(100)-oriented tetragonal AsIn3Sb2 surface (No. 119), film thickness 9.2 Å by HSE03 → ionization potential 4.9 eV
B2 PtAl (Pm-3m), (110) surface, 6.6 Å film by DFT-PBE → density of states within about 0.2 eV of the Fermi level 0.383 states/eV per atom
monoclinic MoSTe (No. 8), atomically thin sheet, 1 layer thick by PBE0@PBE (remark: doubtful) → ionization potential 5.4 eV
(110)-oriented zinc blende AlAs surface (No. 216), film thickness 6.0 Å by hybrid DFT (HSE06) → electron affinity 4.9 eV [measured: AlAs (F-43m): electron affinity 3.5 eV (approximate value)]
rhombohedral In2SeTe (No. 160), atomically thin sheet, 3L by revPBE+D3 (remark: doubtful) → ionization potential 4.5 eV
monoclinic NbWSe4 (niobium tungsten selenide) (No. 8), atomically thin sheet, 1 layer thick by r²SCAN+D3(BJ) → cleavage energy 0.5 J/m²
orthorhombic Ti3Co2NiSi3 (titanium cobalt nickel silicide) (No. 38) by RPBE → density of states within about 0.2 eV of the Fermi level 0.747 states/eV per atom
L12 NiPt3 (Pm-3m), Mn substituting for Ni, 1 in 8 by DFT (r2SCAN) → lattice constant a 3.858 Å, mean distance from the doped site to its 12 nearest neighbours 2.735 Å, change in volume per atom 0.536 %
Sb2Se2Te (R3m), sheet, 2 layers by r²SCAN+D3(BJ) (remark: doubtful) → ionization potential 5.5 eV
trigonal intermetallic MoRu2Ir2Al4 (No. 156), neutral Al vacancy (V_Al) (next to 1 Ir, 3 Mo and 6 Ru), 36-atom simulation cell, with respect to the elemental phases by MS2 (remark: doubtful: it includes the strain energy of another functional's geometry) → formation energy -0.3 eV
trigonal MoSe2Te2W (No. 156), neutral Mo vacancy (V_Mo) (next to 6 Se), 36-atom simulation cell, with respect to the elemental phases by PET-OMat-S (machine-learned potential) (remark: doubtful: it includes the strain energy of another functional's geometry) → formation energy 4.5 eV
trigonal SnSi3 (tin silicide) (No. 164), Ge incorporated on the Si sublattice (Ge_Si) (next to 4 Si), 1 of 24 replaced by DFT-PBEsol → lattice constant a 4.022 Å, lattice constant c 13.33 Å, mean distance from the doped site to its 4 nearest neighbours 2.451 Å, change in volume per atom 0.430 %
6R-CaSi2 by DFT-PBEsol → volume 21 Å³ per atom [measured: CaSi2 (P-3m1): volume 22.25 Å³/atom (diffraction)]
rhombohedral Al2B3N5 (No. 160) by HSE06+D3(BJ) → calculated widest gap near the Fermi level 4.067 eV, calculated gap between filled and empty levels 4.067 eV
TaMo3S8 (P-6m2), neutral Ta-on-Mo antisite (site 1 of 2), 36-atom cell, from the pure elements by vdW-DF-cx (remark: doubtful: it includes the strain energy of another functional's geometry) → formation energy -0.5 eV
monoclinic GeSi (No. 12), Sb incorporated on the Ge sublattice (Sb_Ge) (site 3 of 3), 5.56% Sb-doped by DFT (LDA) → calculated widest gap near the Fermi level 0.436 eV, calculated gap between filled and empty levels 0.000 eV [measured: Si0.5Ge0.5 (alloy, amorphous): optical gap 1.45 eV (film, hydrogenated a-Si,Ge:H, about 50 at.% Ge, glow discharge, Tauc plot)]
δ-GaSe (No. 186), atomically thin sheet, 1 layer thick by revPBE+D3(BJ) → electron affinity 3.5 eV [measured: GaSe (phase not stated): electron affinity 3.35 eV]
monoclinic CNTaW (No. 8) by MACE-MPA-0 (machine-learned potential) → shear modulus (Hill average) 144.5 GPa, Young's modulus (Hill average) 382.4 GPa, highest zone-centre vibration of the computed cell 562.3 cm⁻¹, energy of mixing from TaWN2 and TaWC2 in the Pmm2 structure 16.82 meV/atom
Sr2PbO4-type Cd2O4Sn, Zn incorporated on the Cd sublattice (Zn_Cd), 1 of 8 replaced by HSE06@PBE → calculated widest gap near the Fermi level 2.062 eV, calculated gap between filled and empty levels 2.062 eV
monoclinic AlGa2N2P (No. 8), Hg incorporated on the Ga sublattice (Hg_Ga) (site 2 of 4), 25% Hg-doped by DFT (r2SCAN) → lattice constant a 17.51 Å, lattice constant b 3.398 Å, lattice constant c 5.871 Å, mean distance from the doped site to its 4 nearest neighbours 2.313 Å, change in volume per atom 4.716 %
rhombohedral Al3InNSb3 (No. 160) by DFT-PBEsol → volume 24 Å³ per atom
orthorhombic PtPdSi2 (platinum palladium silicide) (No. 26), (010) facet, film thickness 18.2 Å by vdW-DF-cx → work function 4.8 eV
NbWS2Se2 (P3m1), Sb substituting for Se (next to 3 Nb), 12.5% Sb by PBE+D3(BJ) → lattice constant a 3.246 Å, lattice constant c 12.67 Å, mean distance from the doped site to its 3 nearest neighbours 2.953 Å, change in volume per atom 0.464 %
orthorhombic TiIrSi2 (titanium iridium silicide) (No. 26), neutral Ir vacancy (V_Ir), 32-site supercell by DFT (LDA) → density of states within about 0.4 eV of the Fermi level 0.564 states/eV per atom
trigonal TiMoN2 (titanium molybdenum nitride) (No. 164), (10-10) facet, film thickness 7.4 Å by DFT (LDA) → work function 4.7 eV
MoPt2-type VPt2 (Immm) by MEAM (force field) → volume 14 Å³ per atom [measured: volume 14.39 Å³/atom (diffraction)]
monoclinic CGeSi2 (No. 8) by DFT-PBEsol → volume 15 Å³ per atom
monoclinic MoS5SeW2 (No. 8), atomically thin sheet, 2L by HSE06@PBE → calculated band gap 1.8 eV
(010)-oriented monoclinic C2GeSi3 surface (No. 9), film thickness 15.2 Å by hybrid DFT (HSE06) → electron affinity 4.9 eV
hexagonal-diamond Ge (P63/mmc), neutral O interstitial, 36-atom cell, from the pure elements by DFT-PBEsol → formation energy -1.3 eV
orthorhombic PtNiSi2 (platinum nickel silicide) (No. 26), (010) facet, film thickness 11.6 Å by DFT-PBEsol → work function 4.8 eV
rhombohedral CNTiZr (No. 160) by rev-vdW-DF2 → density of states within about 0.4 eV of the Fermi level 0.304 states/eV per atom